Crystal, Symmetry, Case, experiment, Method, Remark, Result
GeSiS4, P-4m2, -, -, r2SCAN+rVV10, -, volume per atom 21.5 A^3/atom
WS2, -, "2D sheet, biaxial strain ε_∥ = +3%", -, HSE06, -, E_vac − E_VBM 6.02 eV
HfZrS4, -, "2D sheet, biaxial strain ε_∥ = +2%", -, PBE, -, E_vac − E_VBM 6.43 eV
ScCo3P2, "P6/mmm, #191", -, -, PBE, -, volume per atom 12.4 A^3/atom
YAl5N6, R32, on the lattice of ScAl5N6, -, PBE, -, lowest optical-branch frequency at the BZ center (negative for an imaginary mode) 122.2 cm^-1; direction-averaged optical dielectric constant 5.263; mean long-wavelength refractive index 2.294; optical birefringence (extraordinary minus ordinary) 0.125
YGa6, Pm-3m, -, -, PBEsol, -, calculated band gap E_g 0.00 eV
Si5Ge3, "P-43m, #215", (111) in-plane biaxial strain of +1.2%, -, GFN1-xTB (tight binding), -, energy relative to the unstrained structure 3.253 meV atom⁻¹; mean biaxial stress (tension positive) 1.858 GPa
La2CoHfO6, "P4/mmm, #123", -, -, vdW-DF, doubtful, net spin moment 0.09 μB/atom
MgZn2O3, "P3m1, #156", (10-10) in-plane biaxial strain of -4.5%, -, rigid-ion Morse (force field), -, energy relative to the unstrained structure 19.28 meV atom⁻¹; mean biaxial stress (tension positive) -5.496 GPa
Co3NiSi4, "R3, #146", (0001) in-plane biaxial strain of +0.75%, -, PBEsol, -, unit cell dimension a 6.262 Å; lattice parameter c 7.606 Å; theoretical density 6.709 g/cc; mean nearest-neighbour distance 2.314 Å; smallest first-neighbour distance of silicon 2.309 Å; maximum distance from Si to its first-shell neighbors 2.754 Å
PtIn2, Fm-3m, -, -, SCAN, -, formation enthalpy -0.66 eV/atom
WMoO6, "P4mm, #99", -, -, PBE, -, volume per atom 14.5 A^3/atom
GaAlAsSb, "Pmm2, #25", -, -, MS2, -, volume per atom 25.8 A^3/atom
monoclinic RuP4, -, -, RuP4 (P-1): volume = 15.44 Å³/atom (diffraction), LAK, -, volume per atom 16.0 A^3/atom
MgHgS10, "C2/m, #12", -, -, PBE+D3(BJ), -, volume per atom 22.0 A^3/atom
Li3VGa2As3, "C2/c, #15", -, -, PBE, -, net spin moment 0.30 μB/atom